At the MACE-MPA-0 (machine-learned potential) level, SmNi3B2 [P6/mmm] (remark: doubtful: it relaxed to a cell whose proportions differ from the given one's by over 8%) shows a bulk modulus B of 180 GPa.

At the DFT (r2SCAN) level, NbAu2Co [P4/mmm] (on the lattice of NbIr2Co) (remark: doubtful) shows a bulk modulus B of 325 GPa.

According to SevenNet-0 (machine-learned potential), Rh5Pt [Cmmm] has a bulk modulus B of 261 GPa.

At the MACE-MPA-0 (machine-learned potential) level, Li2ScInS4 [P2221] shows a bulk modulus B of 35 GPa.

At the PET-OMat-S (machine-learned potential) level, Ta2Mo8AlNi [P-1] shows a bulk modulus B of 211 GPa.

According to EAM (force field), Fe2CoNi8 [C2/m] has a bulk modulus B of 166 GPa.

According to hybrid DFT (HSE06), barium aluminum niobate (Ba2AlNbO6) [Fm-3m] has a bulk modulus B of 176 GPa.

According to DFT (r2SCAN), Pt4CoAl5 [P4/mmm] has a bulk modulus B of 197 GPa.

At the CHGNet 0.3.0 (machine-learned potential) level, Ti3MoRu3Co [P4mm] shows a bulk modulus B of 192 GPa.

At the PET-MAD-S 1.6 (machine-learned potential) level, CaCu4P2 [Cmmm] shows a bulk modulus B of 78 GPa.

At the MACE-MPA-0 (machine-learned potential) level, Pd2AuIn [P4/mmm] shows a bulk modulus B of 133 GPa.

At the DFT (r2SCAN) level, niobium dioxide (NbO2) [C2/m] shows a bulk modulus B of 183 GPa. As measured, NbO2 (distorted rutile (alpha), I41/a) has a bulk modulus of 236 GPa (single crystal, ultrasonic measurements).

According to DFT (PBEsol), PbCd2SeTe2 [I4/mmm] has a bulk modulus B of 55 GPa.

At the r2SCAN+D3(BJ) level, InGaSeTe [R3m] shows a bulk modulus B of 26 GPa.

At the MACE-MPA-0 (machine-learned potential) level, BaZrPd2Sb2 [P-3m1] shows a bulk modulus B of 57 GPa.

At the HSE06+D3(BJ) level, C8H6Se2 [P21/c] shows a bulk modulus B of 11 GPa.